Compound	Symmetry	System	Method	Remark	Result	experiment
wurtzite aluminum monophosphide	-	neutral antisite Al on the P sublattice, supercell of 36 atoms	DFT (r2SCAN)	-	average outward breathing displacement of the defect's nearest neighbours 0.170 Å; maximum displacement of a host atom from its unrelaxed position 0.195 Å	-
lanthanum nickel borocarbide	I4/mmm	neutral La-site vacancy, vs. pure elements, 30 atoms/cell	DFT (PBE)	doubtful: it includes the strain energy of another functional's geometry	energy of formation 3.91 eV	-
GaAlP₂	R3m	-	DFT (PBE)	-	cell parameter a 3.893 Å; lattice constant c 19.07 Å; density 3.157 g cm⁻³; avg. NN distance rNN 2.382 Å; minimum atomic pair distance r_min 2.381 Å	-
Sn₂Si₃C₄Ge	Cm	B replacing C (site 3 of 4), 1 out of 12	DFT (r2SCAN)	-	energy of substitution -0.81 eV	-
orthorhombic GeS	Pnma	sheet, 3 layers	DFT (LDA)	-	electron affinity (EA) 3.85 eV	GeS (Pnma): electron affinity 4.11 eV (photoemission ionisation energy minus band gap)
In₄PAsSb₂	R3m	neutral antisite P on the As sublattice, vs. pure elements, 32 atoms/cell	MACE-MPA-0 (machine-learned potential)	-	energy of formation 0.12 eV	-
Ga₂AlP₂Sb	P3m1	Ge replacing P (next to 1 Al and 3 Ga), 1 out of 8	DFT (PBE)	-	energy of substitution 0.99 eV	-
HfZrNb₂O₈	P-4m2	H replacing O (site 1 of 4), dopant: H, 6.25%	DFT (PBE)	doubtful: the average over energy may be far from the value at the Fermi level itself, and can even change the other way	DOS near EF (about ±0.4 eV) 0.510 states/eV per atom	-
W5Re2	C2/m	(110) surface, 8.6 Å film	DFT (PBEsol)	-	surface energy per unit area 3.71 J m⁻²	-
Pb₃CdSn₂Te₃Se₃	Amm2	-	PET-OMat-S (machine-learned potential)	-	maximum phonon frequency at Γ (simulation cell) 125.0 cm^-1	-
orthorhombic MnCoSi	Pnma	(010) surface, 3.6 Å film	DFT (PBEsol)	-	work function Φ 4.60 eV	-
Ga₈Se₅TeS₂	-	nanosheet	DFT (r2SCAN)	-	conduction-band effective mass 0.23 m_0	-
LaB₅C(110)	P4mm	thickness t = 5.9 Å	DFT (LDA)	-	calculated band-gap energy 0.24 eV	-
MoP	P-6m2	(11-20) surface, 9.6 Å film	DFT (PBEsol)	-	work function Φ 4.61 eV	-
zinc-blende HgSe	F-43m	(110) surface, 6.7 Å film	DFT (PBE)	-	avg. NN distance rNN 2.657 Å; z_max − z_min of the slab's atomic positions 4.754 Å; minimum atomic pair distance r_min 2.638 Å	-
PtCuSn₂	Pnnm	-	DFT (PBEsol)	-	cell volume per atom 19.1 Å³ per atom	-
CoNi3Si8	Pm-3m	-	DFT (PBEsol)	-	DOS near EF (about ±0.4 eV) 0.198 states/eV per atom	-
WMoSi₄(010)	P2₁/m	thickness t = 6.8 Å	DFT (r2SCAN)	-	DOS near EF (about ±0.2 eV) 0.589 states/eV per atom	-
Sc₂AlGa₃	R-3m	-	PET-OMAD-S (machine-learned potential)	-	compression modulus 84 GPa	-
GaAl₅As₆	P3m1	Zn replacing Al (site 4 of 5), 1 out of 15	DFT (PBE)	-	cell parameter a 4.062 Å; lattice constant c 19.84 Å; mean dopant-site bond length (CN = 4) 2.478 Å; volume change per atom -0.093 %	-
β-copper monochloride(10-10)	-	thickness t = 6.6 Å	vdW-DF	-	surface energy per unit area 0.21 J m⁻²	-
RbSrCl₃	Cmcm	-	PBE+D3(BJ)	-	calculated band-gap energy 5.26 eV	-
CeLaRu₄	F-43m	Y replacing Ce, 1 out of 4	DFT (PBEsol)	-	cell parameter a 7.526 Å; mean dopant-site bond length (CN = 16) 3.145 Å; volume change per atom 0.030 %	-
alpha-titanium(III) bromide	-	nanosheet, number of layers: 1	DFT (LDA)	-	DOS near EF (about ±0.2 eV) 0.752 states/eV per atom; degree of spin polarisation around EF 99.91 %; maximum site-projected spin moment 1.059 Bohr magnetons	-